Simulation summary

15R-zinc sulphide by mBEEF (remark: doubtful: a label or description may not fit the structure that was computed) → computed E_g^dir 3.070 eV; vs measured: ZnS (sphalerite, F-43m): band gap 3.6 eV
AuO4Re (space group #82) by HSE06 hybrid DFT → computed E_g^dir 2.480 eV
Ga2BP3 (space group P3m1) by HSE06 hybrid DFT → computed E_g^dir 1.717 eV
Pb3ZnSeTe3 (space group Cm), on the lattice of Cd3ZnSeTe3 by HSE06 hybrid DFT → computed E_g^dir 0.737 eV
ordered Cd0.25Zn0.75S0.75Te0.25 (space group #8), +3% uniaxial strain along [100], other dimensions held by mTASK → computed E_g^dir 1.655 eV
KLi2BiS4 (space group I-42m) by HSE06 hybrid DFT → computed E_g^dir 2.220 eV, Hill shear modulus 12.91 GPa, Young's modulus E in the Hill approximation 32.95 GPa, elastic stiffness constant C11 50.05 GPa, elastic stiffness constant C12 23.11 GPa, elastic stiffness constant C13 17.32 GPa
wurtz-stannite Cu2MgS4Si, +1.5% biaxial strain in the (001) plane, other dimensions held by DFT (PBEsol) → computed E_g^dir 1.585 eV; vs measured: unstrained Cu2MgS4Si (Pmn21): band gap 3.2 eV (powder, UV/Vis/NIR diffuse reflectance)
Tl2SnCd2Te4 (space group C2/m) by MS0 → computed E_g^dir 1.169 eV